Formula; Space group; System; Method; Result; measured
AsSb3Se3; R3m; +2.4% uniaxial strain along [1-100], other dimensions held; PBE+D3(BJ); "mean nearest-neighbour distance 2.486 Å; shortest center-to-vertex distance in the Se coordination polyhedron 2.406 Å; longest Se bond length in the first coordination shell 2.591 Å"; -
ordered In0.4Ga0.6P; R3m; -1.5% biaxial strain in the (0001) plane; DFT-PBEsol; volume 21.7 A^3/atom; -
K5AgSe3; P-62m; -; DFT-PBEsol; volume 35.6 A^3/atom; -
HfTiVN3; P3m1; -; SevenNet-l3i5 (machine-learned potential); bulk elastic modulus 251 GPa; -
calcium nickel tungsten oxide (Ca2NiWO6); Fm-3m; -; DFT-PBEsol; volume 11.6 A^3/atom; Ca2NiWO6 (P21/c): volume 11.50 Å³/atom (diffraction)
NbS2Se2W; P-6m2; +2% biaxial strain in the (0001) plane; r2SCAN+rVV10; mean density of states in a window of roughly ±0.2 eV centred on E_F 0.500 states/eV per atom; -
intermetallic CoAgAl5; Cm; -; DFT-PBEsol; mean bond length between the Ag site and its 12 nearest neighbours 2.850 Å; -
intermetallic Cu2CdSn; P-6m2; -; DFT-PBEsol; volume 17.9 A^3/atom; -